Computed values

Formula, Space group, System, Theory, Remark, Result, experimental value
ordered Zn₀.₅Hg₀.₅Se₀.₇₅Te₀.₂₅, "Pm, #6", -, PET-MAD-S 1.6+D3(BJ) (machine-learned potential), -, cell volume per atom 26.9 Å³/atom, -
GeSSc₂Te₃, -, sheet, DFT (LDA), doubtful, electron affinity χ 5.18 eV, -
As₂Ge₂STe₄, "Cm, #8", -, DFT-PBEsol, doubtful: it includes the strain energy of another functional's geometry, formation enthalpy -0.01 eV per atom, -
Ba₂GaO₆Ta, "P4/mmm, #123", -1.2% biaxial strain in the (100) plane, MACE-MPA-0 (machine-learned potential), -, lowest zone-center optical phonon frequency (negative if imaginary) 51.57 cm^-1, -
ordered In₀.₅Ga₀.₅P₀.₅As₀.₅, "P3m1, #156", -0.5% biaxial strain in the (11-20) plane, WC, -, calculated band gap Eg 0.33 eV, -
GaP, -, -, PET-OMat-S (machine-learned potential), -, cell volume per atom 20.9 Å³/atom, volume = 20.24 Å³/atom (diffraction)
C₄Co₃Hf, "P6₃/m, #176", -, DFT-PBE, -, magnetic moment 0.00 μ_B/atom, -
AsGa₃P₂, "C222, #21", -, DFT-PBE, -, cell volume per atom 21.8 Å³/atom, -
ordered GeS₁.₅Se₀.₅, -, sheet, DFT-PBEsol, doubtful, electron affinity χ 5.66 eV, -
GaAl4Sb5, R3m, +0.75% biaxial strain in the (0001) plane, PET-OMAD-S (machine-learned potential), -, cell volume per atom 29.4 Å³/atom, -
InAl2NSb2, I-4m2, -, DFT-r2SCAN, -, mean density of states in a window of roughly ±0.2 eV centred on EF 0.304 states/eV per atom, -
CoCuIn₂, "P4/mmm, #123", -, SevenNet-0 (machine-learned potential), not the ground state; doubtful: it relaxed to a cell whose proportions differ from the given one's by over 8%; without LO-TO splitting, highest phonon wavenumber at q = 0 (without LO–TO splitting) 175 cm^-1, -
O₅Ta₂, "Cmmm, #65", "+1% biaxial strain in the (001) plane, other dimensions held", mBJ, -, calculated direct band gap 4.080 eV, "unstrained O5Ta2 (Amm2): band gap = 4.0 eV (powder, diffuse reflectance)"
CuGa₅Se₈, "F-43m, #216", on the lattice of CuAl5Se8, DFT-r2SCAN, -, lowest zone-center optical phonon frequency (negative if imaginary) 47.75 cm^-1, -
Al₂NiTi, "I4/mmm, #139", -, DFT-PBEsol, -, mean density of states in a window of roughly ±0.2 eV centred on EF 1.065 states/eV per atom; average Fermi velocity 2.160 10⁵ m/s; spin polarization near the Fermi level 1.82 %; maximum spin magnetic moment on a single atom 0.152 μ_B, -
ordered W₀.₅Mo₀.₅Te₂, -, sheet, GLLB-SC, -, electron effective mass 0.45 m_e, -